DFT results

With DFT (PBEsol), we obtain for Zr4AuAlN2 (zirconium gold aluminum nitride) [P-6m2] an average volume per atom of 16 Å3/atom.
Calculations on CdHgZn2S4 (cadmium mercury zinc sulfide) [Cm] (-1.5% strain applied along the [010] axis) with r2SCAN meta-GGA yield an average volume per atom of 22 Å3/atom.
With MACE-MPA-0 (machine-learned potential), we obtain for Pt2Au3 intermetallic [R-3m] (ε_biax = -1% in the (0001) plane) an average volume per atom of 17 Å3/atom.
With DFT-LDA, we obtain for Kr [P63/mmc] (at 2 GPa) an average volume per atom of 32 Å3/atom.
Calculations on Ga2Al2In3P7 (gallium aluminum indium phosphide) [Imm2] with HSE06 hybrid DFT yield an average volume per atom of 23 Å3/atom.
Calculations on ZrVC (zirconium vanadium carbide) [P2_1/m] with GAM yield an average volume per atom of 14 Å3/atom.
With HISS, we obtain for InHCl [I4/mmm] (at 2 GPa) an average volume per atom of 22 Å3/atom.
Calculations on CdS [P42/mnm] with MACE-MPA-0 (machine-learned potential) yield an average volume per atom of 28 Å3/atom. When CdS (F-43m) is measured, the volume is 24.81 Å³/atom (diffraction).